Simulation summary

When AlGaNSb [No. 31] is calculated with rev-vdW-DF2 (remark: doubtful: the cell's symmetry or starting geometry may have kept it from a lower structure), the power reflection coefficient at 589 nm is 46.26 %, the optical constant n at 589 nm is 2.295, the extinction coefficient at 589 nm is 2.495, the optical constant n at 193 nm is 1.189 and the extinction coefficient at 193 nm is 1.986. When O₃S [No. 182] is calculated with r2SCAN meta-GGA, the power reflection coefficient at 589 nm is 20.86 %, the optical constant n at 589 nm is 2.661, the extinction coefficient at 589 nm is 0.213, the optical constant n at 193 nm is 2.453 and the extinction coefficient at 193 nm is 0.453. In experiments on Ga2O3 (R-3c), the refractive index is 2.01 (film, 269 nm, at 633 nm, spectroscopic ellipsometry). We ran HSE06+BSE on corundum-type Ga₂O₃ (under +4.5% shear between [112̄0] and [11̄00]) and found that its power reflection coefficient at 589 nm is 12.56 % and its optical constant n at 589 nm is 2.098. We ran r2SCAN meta-GGA on AlCu₄ [No. 198] and found that its power reflection coefficient at 589 nm is 68.08 %, its optical constant n at 589 nm is 2.306, its extinction coefficient at 589 nm is 4.239, its optical constant n at 193 nm is 1.067 and its extinction coefficient at 193 nm is 1.790. We ran r²SCAN+D3(BJ) on AlNi₅Se₂ [No. 139] (biaxially strained by +2.25% in the (001) plane, cell otherwise fixed) and found that its power reflection coefficient at 589 nm is 55.46 %, its optical constant n at 589 nm is 2.730, its extinction coefficient at 589 nm is 3.256, its optical constant n at 193 nm is 1.735 and its extinction coefficient at 193 nm is 1.489. When Sr2ZnAg4Ga3 [P-4m2] is calculated with DFT (PBEsol), the power reflection coefficient at 589 nm is 75.69 %, the optical constant n at 589 nm is 1.214, the extinction coefficient at 589 nm is 3.881, the optical constant n at 193 nm is 0.914 and the extinction coefficient at 193 nm is 1.683. In experiments on HgTe (F-43m), the refractive index is 3.7. When HgTe [No. 194] is calculated with r2SCAN meta-GGA (remark: doubtful: it relaxed to a cell whose proportions differ from the given one's by over 8%), the power reflection coefficient at 589 nm is 28.72 %, the optical constant n at 589 nm is 2.951, the extinction coefficient at 589 nm is 0.974, the optical constant n at 193 nm is 1.114 and the extinction coefficient at 193 nm is 1.621. We ran DFT (PBEsol) on LaNi₄Si [No. 65] and found that its power reflection coefficient at 589 nm is 58.78 %, its optical constant n at 589 nm is 2.333, its extinction coefficient at 589 nm is 3.396, its optical constant n at 193 nm is 1.466 and its extinction coefficient at 193 nm is 1.841. We ran DFT (PBEsol) on C₃Hf₄In [No. 194] and found that its power reflection coefficient at 589 nm is 46.14 %, its optical constant n at 589 nm is 3.247, its optical constant n at 193 nm is 1.914 and its extinction coefficient at 193 nm is 1.845. When SnMoSe4 [Cm] is calculated with SCAN, the power reflection coefficient at 589 nm is 41.77 %, the optical constant n at 589 nm is 2.807, the extinction coefficient at 589 nm is 2.189, the optical constant n at 193 nm is 1.269 and the extinction coefficient at 193 nm is 2.399. We ran r2SCAN meta-GGA on CuNb₄Rh [No. 65] and found that its power reflection coefficient at 589 nm is 59.76 %, its extinction coefficient at 589 nm is 3.778, its optical constant n at 193 nm is 1.073 and its extinction coefficient at 193 nm is 2.596. When unstrained Nb (Im-3m) is measured, the refractive index is 3.03 (at 632.8 nm). We ran AM05 on Nb [No. 229] ((110) biaxial strain, ε = -0.8%) and found that its power reflection coefficient at 589 nm is 55.97 %, its optical constant n at 589 nm is 3.241, its extinction coefficient at 589 nm is 3.385, its optical constant n at 193 nm is 0.725 and its extinction coefficient at 193 nm is 2.765. In the lab, GeSe2 (phase not stated) shows a refractive index of 3.32 (at 589 nm, greatest principal value). We ran DFT (PBEsol) on GeSe₂ [No. 60] and found that its power reflection coefficient at 589 nm is 48.79 %, its optical constant n at 589 nm is 4.069, its extinction coefficient at 589 nm is 2.468, its optical constant n at 193 nm is 1.132 and its extinction coefficient at 193 nm is 2.197. When Co₈Ta₂TiW [No. 115] (at 2 gigapascals) is calculated with N12, the power reflection coefficient at 589 nm is 59.97 %, the optical constant n at 589 nm is 3.068, the extinction coefficient at 589 nm is 3.756, the optical constant n at 193 nm is 0.875 and the extinction coefficient at 193 nm is 2.445. We ran r2SCAN meta-GGA on CaYSe2 [R-3m] and found that its power reflection coefficient at 589 nm is 8.042 %, its optical constant n at 589 nm is 1.110, its extinction coefficient at 589 nm is 0.613, its optical constant n at 193 nm is 2.458 and its extinction coefficient at 193 nm is 1.788. We ran SCAN on ScB3N4 [Amm2] (Imm2 order) and found that its power reflection coefficient at 589 nm is 19.26 %, its optical constant n at 589 nm is 2.560, its extinction coefficient at 589 nm is 0.090 and its optical constant n at 193 nm is 2.396. When Se₄Sn₅Te [No. 139] is calculated with TPSS, the power reflection coefficient at 589 nm is 64.03 %, the optical constant n at 589 nm is 4.857, the extinction coefficient at 589 nm is 4.439, the optical constant n at 193 nm is 1.306 and the extinction coefficient at 193 nm is 1.713. When IrMg₃O₆ [No. 148] ((0001) biaxial strain, ε = +2%) is calculated with DFT (PBEsol) (remark: doubtful: two programs disagree under PBEsol), the power reflection coefficient at 589 nm is 31.42 %, the extinction coefficient at 589 nm is 1.585 and the extinction coefficient at 193 nm is 1.309. We ran r2SCAN meta-GGA on rhombohedral CuLaO₃ (-3% strain along the [0001] axis, no transverse cell relaxation) and found that its power reflection coefficient at 589 nm is 43.83 %, its optical constant n at 589 nm is 1.217, its extinction coefficient at 589 nm is 1.937, its optical constant n at 193 nm is 2.281 and its extinction coefficient at 193 nm is 1.056. In the lab, HgO (Pnma) shows a refractive index of 2.5 (293 K). When HgO [No. 160] is calculated with DFT (PBEsol), the power reflection coefficient at 589 nm is 24.40 %, the optical constant n at 589 nm is 2.480, the extinction coefficient at 589 nm is 1.005, the optical constant n at 193 nm is 2.021 and the extinction coefficient at 193 nm is 0.649. When HNiTe₂ [No. 31] is calculated with rev-vdW-DF2, the power reflection coefficient at 589 nm is 48.76 %, the optical constant n at 589 nm is 2.042, the optical constant n at 193 nm is 1.714 and the extinction coefficient at 193 nm is 1.690. We ran MS2 on FeO₆Pb₂Ta [No. 123] (remark: not the ground state; doubtful: the run may have ended in a false, metastable or unconverged electronic or spin state) and found that its power reflection coefficient at 589 nm is 26.17 %, its optical constant n at 589 nm is 3.091, its extinction coefficient at 589 nm is 0.109, its optical constant n at 193 nm is 2.030 and its extinction coefficient at 193 nm is 1.921. When Hf₂Pt₃Si₄ [No. 164] is calculated with DFT (PBEsol), the power reflection coefficient at 589 nm is 47.03 %, the optical constant n at 589 nm is 3.802 and the extinction coefficient at 193 nm is 2.192. We ran vdW-DF2 on A15 Nb₃Si [No. 223] and found that its power reflection coefficient at 589 nm is 58.46 %, its optical constant n at 589 nm is 3.747, its extinction coefficient at 589 nm is 3.681, its optical constant n at 193 nm is 1.921 and its extinction coefficient at 193 nm is 2.712. We ran DFT (PBEsol) on GeSnTe₂ [No. 123] (under +1.5% shear between [001] and [110]) and found that its power reflection coefficient at 589 nm is 74.60 %, its optical constant n at 589 nm is 3.293, its extinction coefficient at 589 nm is 5.782, its optical constant n at 193 nm is 1.507 and its extinction coefficient at 193 nm is 2.136. When AuAgPd6In4 [P3m1] is calculated with mBEEF, the power reflection coefficient at 589 nm is 61.53 %, the optical constant n at 589 nm is 1.646, the extinction coefficient at 589 nm is 3.181, the optical constant n at 193 nm is 1.478 and the extinction coefficient at 193 nm is 1.659. When AlCu₁₀In [No. 189] is calculated with SCAN+rVV10, the power reflection coefficient at 589 nm is 79.70 %, the extinction coefficient at 589 nm is 4.051, the optical constant n at 193 nm is 1.196 and the extinction coefficient at 193 nm is 1.706. When In₂Sb₄SnZn [No. 38] is calculated with SOGGA, the power reflection coefficient at 589 nm is 40.96 %, the optical constant n at 589 nm is 4.073, the extinction coefficient at 589 nm is 1.364, the optical constant n at 193 nm is 0.745 and the extinction coefficient at 193 nm is 2.050. When Al₆TiW₂ [No. 21] is calculated with DFT (PBEsol), the power reflection coefficient at 589 nm is 46.21 %, the optical constant n at 589 nm is 2.510, the extinction coefficient at 589 nm is 2.519, the optical constant n at 193 nm is 1.713 and the extinction coefficient at 193 nm is 3.308. When Pd₂Si₂U [No. 139] is calculated with r2SCAN meta-GGA, the power reflection coefficient at 589 nm is 50.45 %, the optical constant n at 589 nm is 2.549, the extinction coefficient at 589 nm is 2.825, the optical constant n at 193 nm is 2.172 and the extinction coefficient at 193 nm is 2.027. When Pt₂Si₃ [No. 194] (ε_[112̄0] = +0.5%, uniaxial) is calculated with r2SCAN meta-GGA, the power reflection coefficient at 589 nm is 44.06 %, the optical constant n at 589 nm is 2.697, the extinction coefficient at 589 nm is 2.370, the optical constant n at 193 nm is 1.998 and the extinction coefficient at 193 nm is 1.879. When Si₂WZr₂ [No. 127] ((001) biaxial strain, ε = +0.8%) is calculated with r2SCAN meta-GGA, the power reflection coefficient at 589 nm is 51.55 %, the optical constant n at 589 nm is 3.596, the extinction coefficient at 589 nm is 2.927, the optical constant n at 193 nm is 2.371 and the extinction coefficient at 193 nm is 2.281.